Formula  Space group  Case  Method  Remark  Result  experiment
NbZrCN  R3m  substitutional B on the C site, 25% B  PBEsol  -  average DOS within approximately ±0.4 eV of the Fermi level 0.325 states/eV per atom  -
TaCu3SeS3  R3m  -  r2SCAN  -  mass per unit volume 5.354 g/cc; average distance from each atom to its closest neighbor 2.333 Å; cell parameter a 7.896 Å; c-axis length 9.420 Å; average distance d_avg from Se to the 4 nearest atoms 2.474 Å; average distance d_avg from S to the 4 nearest atoms 2.335 Å  -
PbCaF4  P2_1/m  (010) face, 3.8 Å film  PBEsol+D3  doubtful: it includes the strain energy of another functional's geometry  surface energy σ 0.5 J/m^2  -
InSb  Pmmn  (010) face, 14.6 Å film  PBEsol  -  electron work function 4.3 eV  InSb (F-43m): work function = 4.77 eV (300 K, photoelectric emission)
Mn2SrAs2  P-3m1  -  r2SCAN  not the ground state  average DOS within approximately ±0.2 eV of the Fermi level 0.782 states/eV per atom; degree of spin polarisation around EF -36.68 %; largest atomic spin magnetic moment 3.190 μB  Mn2SrAs2 (trigonal CaAl2Si2-type, P-3m1): ordered moment = 3.6 μB (for Mn, neutron diffraction)
Y2PCl3  P4/mmm  neutral Y vacancy defect, 24-atom cell, from the pure elements  PBEsol  -  defect formation energy 5.4 eV  -
MnNbB2  Amm2  (010) face, 9.6 Å film  PBE  -  electron work function 4.3 eV  -
IrTi3Si4  Pm  -  r2SCAN  -  cell parameter a 4.915 Å; lattice constant b 3.759 Å; c-axis length 6.223 Å  -
Al3PAsSb  Cm  (010) face, 8.2 Å film  r2SCAN  doubtful: it includes the strain energy of another functional's geometry  surface energy σ 0.8 J/m^2  -
WSiC2  P3m1  (11-20) face, 9.3 Å film  PBEsol  -  average DOS within approximately ±0.2 eV of the Fermi level 0.346 states/eV per atom  -
AlSc3Ga4P8  Fmm2  -  PBEsol  -  calculated band-gap energy 1.0 eV  -
BiSc2O4Cl  P4/mmm  -  PBEsol  -  one-third of the trace of the high-frequency dielectric tensor 4.455  -
Al2GeSiO7  Cm  (010) face, 3.9 Å film  r2SCAN  doubtful: the cell's symmetry or starting geometry may have kept it from a lower structure  electron affinity (EA) 4.1 eV  -
AlGaO3  Cc  substitutional N on the O site (next to 1 Al and 2 Ga), 1 in 24  PBE+D3(BJ)  -  total magnetic moment per cell 1 μB; largest atomic spin magnetic moment 0.547 μB  -
PtNi4  C2/m  (100) surface, 7.2 Å film  PBEsol  -  surface energy σ 2.3 J/m^2  -
Ti3O5  Cmcm  (001) surface, 14.6 Å film  r2SCAN  -  electron work function 3.0 eV  -